Simulation summary

We ran HSE06 on AlInO3 (R3, rhombohedral) and found that its calculated band gap is 4.07 eV.
We ran r2SCAN on aluminum at the germanium position (Al_{Ge}) in ZnBa2Ge2O7 (P-421m, tetragonal) (1 in 4) and found that its substitution energy is -0.94 eV.
We ran rev-vdW-DF2 on the (100) surface plane of ordered Hf0.5Ti0.5N (P4/nmm, tetragonal) (7.8 Å film) and found that its density of states within about 0.2 eV of the Fermi level is 0.531 states/eV per atom.
When P substituting for Ge (site 1 of 3) in GeSi3 (P1) (1 in 6) is calculated with PBEsol, the calculated widest gap near the Fermi level is 0.400 eV and the calculated gap between filled and empty levels is 0.000 eV.
When a sheet of GeBi2Te4 (R3m, rhombohedral) (1 layer) is calculated with rVV10, the cleavage energy is 0.46 J/m².
We ran r2SCAN on ZrHf3O4S2Te2 (P1, triclinic) (remark: doubtful: it includes the strain energy of another functional's geometry) and found that its energy of mixing from Zr2O2STe and Hf2O2STe in the P21 structure is 0.080 meV/atom.
When the neutral silicon vacancy (V_{Si}) (5-fold site) in Zn2Mg2BaSi3 (P-4m2, tetragonal) (32-atom cell, from the pure elements) is calculated with PET-OMat-S (machine-learned potential), the formation energy is 1.05 eV.
As measured, InSe (layered, R3m) has an electron affinity of 4.45 eV (few layers). We ran HSE06@PBE on a sheet of beta-indium monoselenide (1 layer) and found that its electron affinity is 4.08 eV.